DFT results

HfZrSe3Te in Pm, sheet, 1 layer / DFT (LDA) / formation energy -1.18 eV per atom
Al2NP in R3m / PBEsol+D3(BJ) (remark: doubtful: it includes the strain energy of another functional's geometry) / formation energy -0.67 eV per atom
tetradymite-type Bi2Te2Se / vdW-DF2 / formation energy -0.32 eV per atom [experiment: formation enthalpy = -112 kJ/mol, or -0.232 eV/atom]
SnSi5GeC5 in Pm, #6 / DFT (LDA) (remark: doubtful: it includes the strain energy of another functional's geometry) / formation energy 0.22 eV per atom
1T-NiTe2 in P-3m1 / WC (remark: doubtful: it includes the strain energy of another functional's geometry) / formation energy -0.14 eV per atom [experiment: formation enthalpy = -21 kcal/mol (298 K)]
Pd2Si in P-62m, #189 / DFT-r2SCAN (remark: doubtful: it includes the strain energy of another functional's geometry) / formation energy -0.68 eV per atom [experiment: formation enthalpy = -240 kJ/mol (298 K)]
Ga4AlAs5 in I-4 / PET-OMat-S+D3(BJ) (machine-learned potential) / formation energy -0.31 eV per atom
Li2ZnCl4 in Fd-3m / DFT-PBEsol / formation energy -1.59 eV per atom
Li4Ti2SiGeO10 in P-4m2, #115 / DFT-PBE (remark: doubtful: it includes the strain energy of another functional's geometry) / formation energy -2.50 eV per atom
Ta4Mo2SiCN4 in Imm2 / DFT-PBEsol (remark: doubtful: it includes the strain energy of another functional's geometry) / formation energy -0.60 eV per atom
CdS in P6_3/mmc, #194 / DFT-PBEsol / formation energy -0.51 eV per atom [experiment: CdS (ZnS type): formation enthalpy = -162 kJ/mol, or -0.84 eV/atom]
InGaSSe in R3m, sheet, 1 layer / rSCAN (remark: doubtful: it includes the strain energy of another functional's geometry) / formation energy -0.64 eV per atom
Ti5Co in R-3m, #166 / PET-OMat-S (machine-learned potential) / formation energy -0.10 eV per atom
Pt3SeS5 in R3, #146 / MACE-MPA-0+D3(BJ) (machine-learned potential) (remark: doubtful: it relaxed to a cell whose proportions differ from the given one's by over 8%) / formation energy -0.44 eV per atom
Pb6S5Se in P2/m, #10 / DFT-PBEsol (remark: doubtful: it includes the strain energy of another functional's geometry) / formation energy -0.55 eV per atom
ordered Al0.75In0.25N in Pmmm, #47 / MACE-MPA-0+D3(BJ) (machine-learned potential) / formation energy -0.88 eV per atom
KRbSn2O3 in R-3m, #166 / DFT-PBEsol / formation energy -1.49 eV per atom
Ni3Ga4 in C2/m / DFT-PBE / formation energy -0.29 eV per atom
TiTaNbAl9 in Cm, #8 / DFT (LDA) / formation energy -0.40 eV per atom
Li2CdSiO4 in Pmm2 / DFT-PBEsol / formation energy -1.99 eV per atom
Al3InP2As2 in Pm, #6 / DFT-PBEsol / formation energy -0.42 eV per atom
GeBi2Se2Te2 in R3m / PET-OMAD-S (machine-learned potential) (remark: doubtful: it includes the strain energy of another functional's geometry) / formation energy -0.22 eV per atom
Ir2Se3 in Pbcn, #60 / DFT-PBEsol / formation energy -0.27 eV per atom
Ge4S2TeSe in Pc, #7 / PET-MAD-S 1.6 (machine-learned potential) (remark: doubtful: it includes the strain energy of another functional's geometry) / formation energy -0.15 eV per atom
Fe2CoNi in P4/mmm, #123 / DFT-PBE / formation energy 0.01 eV per atom
Cd2MgZn3O6 in Cm, #8 / RPBE / formation energy -1.45 eV per atom
HfN in P6_3/mmc, #194 / WC (remark: doubtful: it includes the strain energy of another functional's geometry) / formation energy -1.90 eV per atom [experiment: HfN (Fm-3m): formation enthalpy = -374 kJ/mol (298 K)]
Ga2Al3As2P3 in Cm, #8 / DFT-PBE / formation energy -0.49 eV per atom
ordered Cd0.75Zn0.25Se in P-43m, #215 / PET-OMAD-S (machine-learned potential) / formation energy -0.59 eV per atom
SrPd2As2 in I4/mmm, #139 / DFT-PBEsol / formation energy -0.79 eV per atom
CoNiRu in Imm2, #44 / DFT (LDA) (remark: doubtful: it includes the strain energy of another functional's geometry) / formation energy 0.09 eV per atom
TiSn3S4Te4 in C2/m / DFT (LDA) (remark: doubtful: it includes the strain energy of another functional's geometry) / formation energy -0.45 eV per atom